At the WC level, AgPd2Sn (P4/mmm, No. 123) shows a calculated E_g of 0.00 eV.
According to r²SCAN+rVV10, ilmenite ZnSnO3 has a calculated E_g of 2.20 eV. As measured, it has an optical gap of 3.7 eV (at an unstated temperature, by optical absorption).